First-principles data

Compound; Space group; Case; Method; Remark; Highest zone-center phonon [cm⁻¹]; experimental value
MgZnSeTe; Pmm2; -; PBEsol+U; without LO-TO splitting; 286; -
MgCdPI; #156; -; PBE+D3(BJ); without LO-TO splitting; 399; -
InAu2As2P; P3m1; -; PET-OMat-S (machine-learned potential); without LO-TO splitting; 267; -
LiRuIn2; #225; +4.5% (110) biaxial strain, out-of-plane dimension fixed; SevenNet-0 (machine-learned potential); without LO-TO splitting; 233; -
BaTe2; #140; -; r2SCAN; without LO-TO splitting; 179; -
wurtzite AlN; P63mc; -; WC; without LO-TO splitting; 717; AlN (F-43m): highest zone-centre phonon 646 cm⁻¹ (film, infrared spectroscopic ellipsometry)
MgZnO2; #123; ε_biax = -1.5% in the (001) plane; LDA+U; without LO-TO splitting; 502; -
Al4Te2SeS; P3m1; at 8 GPa; LDA; without LO-TO splitting; 504; -
PtCu2Al; #160; -; EAM (force field); without LO-TO splitting; 304; -
Sc2HfGeO7; #36; -; SevenNet-l3i5+D3(BJ) (machine-learned potential); without LO-TO splitting; 796; -
SnSi7; #38; ε_biax = +2% in the (001) plane; GFN1-xTB (tight binding); without LO-TO splitting; 444; -
chalcopyrite AgGaS2; #122; initial symmetry I-42d; PBEsol; without LO-TO splitting; 350; highest zone-centre phonon 368 cm⁻¹ (a transverse E mode)
SrCaMg4Bi4; #10; -; SevenNet-l3i5 (machine-learned potential); without LO-TO splitting; 214; -
BaPbOS; #160; -; PBE; without LO-TO splitting; 285; -
ferroelectric LiNbO3; -; +3% (0001) biaxial strain, out-of-plane dimension fixed; LDA; without LO-TO splitting; 873; unstrained LiNbO3 (R-3): highest zone-centre phonon 738 cm⁻¹ (powder, Raman scattering)
YZrCl2; -; isolated sheet; PET-MAD-S 1.6 (machine-learned potential); without LO-TO splitting; 299; -